Simulation summary

PET-OMAD-S (machine-learned potential) run on Be4Si3CN8 in C2, -2.4% uniaxial strain along [001] finished: E_strain = 6.951 meV per atom, stress along the uniaxial loading direction (positive for tension) = -11.63 GPa
DFT (r2SCAN) run on trigonal B₄P₃Sb in P3m1, #156, +1% uniaxial strain along [1-100] finished: lowest zone-center optical phonon frequency (negative if imaginary) = 110.3 cm-1
DFT (r2SCAN) run on cubic ordered MoGe₀.₂₅Sn₀.₇₅ in P4̄3m, #215 finished: lowest zone-center optical phonon frequency (negative if imaginary) = -38.16 cm-1
rVV10 run on α-KrF₂ in I4/mmm, #139, at 2 GPa finished: lowest zone-center optical phonon frequency (negative if imaginary) = 168.1 cm-1
SOGGA11 run on tetragonal Ga₂CuLaCd in I4̄m2, #119 finished: DOS near E_F (about ±0.2 eV) = 0.422 states/eV per atom
DFT (r2SCAN) run on orthorhombic Ir₂Ru in Cmcm, #63 finished: DOS near E_F (about ±0.4 eV) = 1.005 states/eV per atom, Drude plasma energy ħω_p averaged over directions = 7.989 eV, product of resistivity and electron mean free path, averaged over directions = 4.704 10⁻¹⁶ Ω m²
hybrid DFT (HSE06) run on B2Al2P3Sb in R3m (remark: without LO-TO splitting) finished: maximum zone-center phonon frequency (no LO-TO splitting) = 784 cm-1
DFT (r2SCAN) run on Ti3N4 in Pnma finished: V/N = 10.0 Å^3/atom
DFT (r2SCAN) run on B20 MnSi in P213 (remark: without LO-TO splitting) finished: maximum zone-center phonon frequency (no LO-TO splitting) = 447 cm-1; vs observed: highest zone-centre phonon = 452 cm⁻¹ (single crystal, 17 K, Raman scattering)
PET-OMAD-S (machine-learned potential) run on GeSi4 in Imma (remark: without LO-TO splitting) finished: maximum zone-center phonon frequency (no LO-TO splitting) = 496 cm-1
DFT-PBEsol run on monoclinic Mg₄Ba₂Se₅S in C2, #5 finished: V/N = 25.2 Å^3/atom
DFT-PBEsol run on Mg2Zn2SSe3 in P3m1, -2% uniaxial strain along [11-20] finished: lowest zone-center optical phonon frequency (negative if imaginary) = 35.01 cm-1, mean electronic dielectric constant ε_∞ = 5.775, polarization-averaged long-wavelength refractive index = 2.403
DFT (LDA) run on cubic Zn₂AgZr in Fm3̄m, #225 finished: DOS near E_F (about ±0.2 eV) = 0.441 states/eV per atom, mean Fermi velocity ⟨v_F⟩ = 5.151 10⁵ m/s, Voigt–Reuss–Hill shear modulus = 48.30 GPa, modulus of elasticity (Hill average) = 129.1 GPa, elastic stiffness c11 = 173.5 GPa, elastic stiffness c12 = 110.9 GPa
hybrid DFT (HSE06) run on orthorhombic Ag₂Ni₂CaSrSi₄ in C222, #21 finished: E_form = -0.30 eV atom⁻¹
DFT-PBEsol run on SrRh2P2 in I4/mmm finished: V/N = 17.8 Å^3/atom
r2SCAN+SOC run on rhombohedral AuCsF₆ in R3̄m, #166, +1% biaxial strain in the (0001) plane finished: E_strain = 0.433 meV per atom, average in-plane normal stress (+ tensile, − compressive) = 0.363 GPa
PET-OMat-S (machine-learned potential) run on tetragonal CuCa₂SrBa in P4/mmm, #123 finished: E_form = 0.00 eV atom⁻¹
PBEsol+DMFT run on tetragonal ordered Ru₂Ge₀.₅Si₀.₅ in P4/mmm, #123 finished: max. long-lived d moment (PM state) = 0.223 μ_B, largest equal-time local magnetic moment of any d shell = 1.534 μ_B, quasiparticle mass renormalisation = 1.305
DFT-PBEsol run on BaGeP2 in I-42d finished: calculated E_g = 0.36 eV
DFT-PBEsol run on Ni2CuIn in P4/mmm finished: compression modulus = 166 GPa
DFT (r2SCAN) run on rhombohedral SnPb₃MgTe₅ in R3m, #160 finished: lowest zone-center optical phonon frequency (negative if imaginary) = 30.64 cm-1
EAM (force field) run on rhombohedral Mo₄Ti₃ in R3̄m, #166 finished: V/N = 16.3 Å^3/atom
MACE-MPA-0 (machine-learned potential) run on SrCd2Ga2 in I4/mmm finished: E_form = -0.35 eV atom⁻¹
r2SCAN+SOC run on orthorhombic AgAuCu₂Cs₄ in Pmm2, #25 (remark: doubtful: it includes the strain energy of another functional's geometry) finished: mixing enthalpy with respect to Pmm2 Cs₄Au₃Ag and Pmm2 Cs₄Cu₃Ag = -16.15 meV per atom
PET-OMat-S (machine-learned potential) run on orthorhombic In₂ScN₃ in Immm, #71 (remark: without LO-TO splitting) finished: maximum zone-center phonon frequency (no LO-TO splitting) = 496 cm-1
DFT (r2SCAN) run on InGa5P3Sb3 in P3m1, at 3 GPa finished: relative volume change = -4.368 %
DFT (LDA) run on monoclinic BiCaSe₃ in C2/m, #12 finished: E_form = -0.89 eV atom⁻¹
SCAN run on tetragonal VTiC in P4/nmm, #129 finished: E_form = -0.65 eV atom⁻¹
HSE06+D3(BJ) run on 1T-HfSe₂ in P3̄m1, #164, at 1 GPa finished: calculated minimum direct energy gap = 1.931 eV; vs observed: HfSe2 (1T, P-3m1) at ambient pressure: smallest direct gap = 2.02 eV (reflectivity)
DFT (r2SCAN) run on wurtzite GaP in P63mc, at 0.5 GPa finished: static dielectric constant ε_0 = 11.1; vs observed: GaP (cubic, F-43m) at ambient pressure: static permittivity = 11.1
DFT-PBEsol run on CsCl-type LaMg finished: V/N = 29.8 Å^3/atom; vs observed: volume = 31.17 Å³/atom (diffraction)
hybrid DFT (HSE06) run on tetragonal AlGa₂Cu₃ in P4/mmm, #123, on the lattice of Ni3Ga2Al finished: calculated E_g = 0.00 eV